Simulation summary

| compound | space group | system | method | remark | average volume per atom [Å3/atom] | experimental value |
|---|---|---|---|---|---|---|
| TaTe$_{2}$ | R3m, no. 160 | 6 GPa | optB88-vdW | - | 25.2 | TaTe2 (C2/m) at ambient pressure: volume = 26.32 Å³/atom (diffraction) |
| CuGaBr4 | I-4 | - | r2SCAN-L | doubtful: it relaxed to a cell whose proportions differ from the given one's by over 8% | 29.0 | - |
| CaAu$_{5}$Ga$_{2}$ | Immm, no. 71 | - | MACE-MPA-0 (machine-learned potential) | - | 20.4 | - |
| LaNiRhSn2 | P4/nmm | -3% biaxial strain in the (001) plane | r²SCAN | - | 20.3 | - |
| Pt2CoAl3 | P4/mmm | - | WC | - | 13.4 | - |
| GaNbO$_{4}$ | C2/m, no. 12 | (001)-plane biaxial strain: +1.5% | PBEsol | - | 12.7 | unstrained GaNbO4 (C2): volume = 12.59 Å³/atom (diffraction) |
| HfRh2Cu | P4/mmm | - | PET-MAD-S 1.6 (machine-learned potential) | - | 14.5 | - |
| Sn$_{4}$GeTe$_{5}$ | I4, no. 79 | (001)-plane biaxial strain: +3% | r²SCAN | - | 33.5 | - |
| CaSc$_{2}$O$_{4}$ | Pnma, no. 62 | 10 GPa | r²SCAN | - | 11.2 | CaSc2O4 (Pnma) at ambient pressure: volume = 11.80 Å³/atom (diffraction) |
| Cu2TlAlSe4 | Ama2 | - | r²SCAN | - | 23.7 | - |
| AuSbO$_{2}$ | C2/m, no. 12 | - | PBEsol | - | 16.9 | - |
| NaNbS$_{2}$ | P$\bar{6}$m2, no. 187 | (0001)-plane biaxial strain: -2% | PBEsol | - | 17.1 | unstrained NaNbS2 (P63/mmc): volume = 17.81 Å³/atom (diffraction) |